DFT results

PBE run on In3GaAlSb5 in Cm, +1.5% uniaxial strain along [100] finished: atomic volume = 34.1 Å³/atom
vdW-DF2 run on LiScF4 in R-3m finished: atomic volume = 11.7 Å³/atom
PET-MAD-S 1.6 (machine-learned potential) run on SnSi4CGe4 in Cm finished: atomic volume = 19.8 Å³/atom
MACE-MPA-0 (machine-learned potential) run on Pd4GeV in P-6m2 finished: atomic volume = 15.1 Å³/atom
PBE run on IrNi2Au in Pmmm, at 3 GPa finished: atomic volume = 13.4 Å³/atom
rev-vdW-DF2 run on L12 TaRh3 finished: atomic volume = 14.6 Å³/atom [expt.: volume = 14.38 Å³/atom (diffraction)]
r2SCAN+D3(BJ) run on ordered W0.5Mo0.5Se2 in P-6m2, +2% biaxial strain in the (0001) plane finished: atomic volume = 21.2 Å³/atom
EAM (force field) run on tetragonal ZrAl3, +4.5% biaxial strain in the (001) plane (remark: doubtful: it relaxed to a cell whose proportions differ from the given one's by over 8%) finished: atomic volume = 18.6 Å³/atom [expt.: unstrained ZrAl3 (I4/mmm): volume = 17.34 Å³/atom (diffraction)]